First-principles data

crystal; space group; method; remark; calculated bandgap energy [eV]; experiment
triclinic Bi6Ti3MoO18; P1; hybrid DFT (HSE06); -; 3.21; -
La2CoCrO6; P21/c; hybrid DFT (HSE06); -; 2.98; -
orthorhombic CsYMnS3; Cmcm; hybrid DFT (HSE06); -; 3.14; -
monoclinic LiPuNb2N4; P2/m; DFT (r2SCAN); -; 0.00; -
monoclinic RbAu(IO3)4; C2; hybrid DFT (HSE06); -; 3.73; band gap = 2.5 eV
orthorhombic AcPuPO2; Cmcm; hybrid DFT (HSE06); -; 0.85; -
triclinic C10H10O4; P-1; r²SCAN+rVV10; -; 1.67; -
orthorhombic LaTbS3; Pnma; hybrid DFT (HSE06); 4f levels left out; 1.61; -
triclinic BOS; P1; hybrid DFT (HSE06); -; 2.13; -
monoclinic C10H10O2S2; C2/c; r²SCAN+rVV10; -; 3.70; -
monoclinic PbV6O11; Cc; hybrid DFT (HSE06); -; 1.63; -
CaPdO3; Pnma; DFT (r2SCAN); -; 0.56; -
MnZr4Te8; C2/m; hybrid DFT (HSE06); -; 0.00; -
monoclinic Bi7O5F11; C2; hybrid DFT (HSE06); -; 5.31; band gap = 4.05 eV (UV-vis diffuse reflectance)
orthorhombic Ba3AgIn2; Cmmm; DFT (r2SCAN); -; 0.00; -
tetragonal LaPd2Ga2; I4/mmm; DFT (r2SCAN); -; 0.00; -
monoclinic Ca2ScVO6; P2_1/c; hybrid DFT (HSE06); -; 3.11; -
monoclinic Lu2Sc3S6; C2/m; DFT (r2SCAN); -; 0.00; -
orthorhombic Li2MnBr4; Cmmm; GW (G0W0 from r²SCAN); -; 5.66; -
orthorhombic BaNiGa3; Cmcm; DFT (r2SCAN); -; 0.00; -
monoclinic FeNbS5; P2_1/m; hybrid DFT (HSE06); -; 0.00; -
tetragonal PbTiO4; I4_1md; GW (G0W0 from r²SCAN); -; 2.32; -
tetragonal K2CaCdSb2; P-4m2; r²SCAN+rVV10; -; 1.13; -
monoclinic MnCrGeF6; Cc; hybrid DFT (HSE06); -; 4.51; -
rhombohedral K3Tb3ThSe8; R-3m; hybrid DFT (HSE06); 4f levels left out; 2.75; -
monoclinic BaLaAs2S6; P2_1/c; hybrid DFT (HSE06); -; 2.35; -
CuNi2Se4; Cmmm; hybrid DFT (HSE06); -; 0.00; -
rhombohedral Th2Ga2Te; R-3m; r²SCAN+rVV10; -; 0.00; -
monoclinic Y4MnIn; C2/m; DFT (r2SCAN); -; 0.00; -
rhombohedral SrAgTeI; R-3m; hybrid DFT (HSE06); -; 2.61; -
Zr4Co; I4/m; DFT (r2SCAN); -; 0.00; -
orthorhombic FrLiLa2O4; Cmcm; hybrid DFT (HSE06); -; 4.48; -